Simulation summary

We ran DFT-r2SCAN on AgPSe in Pnma, No. 62 (-0.8% (001) biaxial strain) and found that its computed energy band gap is 0.00 eV.
When ordered Ba0.25Sr0.75Se0.25Te0.75 in Amm2, No. 38 (-1% (010) biaxial strain) is calculated with DFT-HSE06, the computed energy band gap is 2.40 eV.
When ordered Ba0.5Ca0.5Mn2As2 in Pm, No. 6 (+2% (001) biaxial strain) is calculated with DFT-HSE06, the computed energy band gap is 0.00 eV.
When ordered Ga0.6Al0.4P0.8As0.2 in R3m, No. 160 is calculated with DFT-r2SCAN, the computed energy band gap is 1.51 eV.
When Cs3InF6 in I4/mmm, No. 139 (cell parameters taken from Cs3TlF6) is calculated with DFT-HSE06, the computed energy band gap is 6.62 eV.
We ran DD-RSH-CAM on PN2F5 in P1, No. 1 and found that its computed energy band gap is 15.47 eV.
When IrHgS4 in P2/m is calculated with DFT-HSE06, the computed energy band gap is 0.00 eV.
We ran DFT-HSE06 on Rh2Cu7 in Fmmm, No. 69 (cell parameters taken from Rh2Pt7) and found that its computed energy band gap is 0.00 eV.
We ran DFT-HSE06 on BaCaPb in Pnma, No. 62 (under 4 GPa pressure) and found that its computed energy band gap is 0.53 eV.
When SrCa3MgIn3 in R-3m, No. 166 (R-3m atomic arrangement with 50% mixed pairs) is calculated with HSE03, the computed energy band gap is 0.00 eV.
When ordered In0.75Al0.25Sn in Cmmm, No. 65 is calculated with DFT-HSE06, the computed energy band gap is 0.00 eV.
We ran HSEsol on TiRuCoAl in Pmmm (remark: doubtful) and found that its computed energy band gap is 0.33 eV.
We ran DFT-PBEsol on FeRh4In5 in P4/mmm, No. 123 (cell parameters taken from FeCo4In5) and found that its computed energy band gap is 0.00 eV.
We ran DFT-PBEsol on CrIr3Rh2 in Amm2 and found that its computed energy band gap is 0.00 eV.
We ran rev-vdW-DF2 on C18H12P4 in P-1, No. 2 (under 3 GPa pressure) and found that its computed energy band gap is 0.39 eV.
We ran DFT-HSE06 on Pb7Bi2 in P-31m, No. 162 and found that its computed energy band gap is 0.00 eV.
When Mg6O5Se in C2/m, No. 12 is calculated with DD-RSH-CAM, the computed energy band gap is 5.28 eV.
When RuWO5 in Amm2, No. 38 (-0.75% (100) biaxial strain) is calculated with DFT-PBEsol, the computed energy band gap is 0.00 eV.
When ordered Hg0.8Zn0.2Se0.2Te0.8 in R3m, No. 160 (+1% strain along the [0001] axis, no transverse cell relaxation) is calculated with DFT-PBEsol, the computed energy band gap is 0.00 eV.
We ran r²SCAN+rVV10 on TiW2NiSi4 in Pm, No. 6 (-1.2% uniaxial strain parallel to [010]) and found that its computed energy band gap is 0.00 eV.
We ran DFT-HSE06 on BaHfSb2O8 in C2/m, No. 12 (+1.5% (001) biaxial strain, out-of-plane dimension fixed) and found that its computed energy band gap is 4.28 eV.
When Re7Fe in Fm-3m, No. 225 is calculated with DFT-PBEsol, the computed energy band gap is 0.00 eV.
When Nb2Co3Mo in R-3m, No. 166 is calculated with HISS, the computed energy band gap is 0.00 eV.
We ran PBEsol+DMFT on V5Te2 in I4/mmm, No. 139 (cell parameters taken from V5Se2) and found that its computed energy band gap is 0.00 eV.
When Sc4CSeS2 in P-1, No. 2 is calculated with BEEF-vdW, the computed energy band gap is 0.00 eV.
We ran DFT-PBEsol on Nb2Ga3 in Cmcm (on the lattice of Hf2Ga3) and found that its computed energy band gap is 0.00 eV.
When HfSnPt2Se8 in P2/m, No. 10 is calculated with r²SCAN+rVV10, the computed energy band gap is 0.48 eV.
We ran MS2 on rock-salt TlCl and found that its computed energy band gap is 2.42 eV. In the lab, TlCl (Pm-3m) shows a band gap of 3.2 eV (single crystal, luminescence excitation spectra).
When ZrSi4C5 in R3m, No. 160 is calculated with LAK, the computed energy band gap is 1.10 eV.
When tetragonal CHN in I4mm (at 2 GPa) is calculated with M05-2X, the computed energy band gap is 11.13 eV.
When Sr2Ca2Sb2Se in I4/mmm, No. 139 (under 1 GPa pressure) is calculated with DFT-HSE06, the computed energy band gap is 1.28 eV.
We ran DFT-HSE06 on Al2GaSb2As in I4mm, No. 107 and found that its computed energy band gap is 0.00 eV.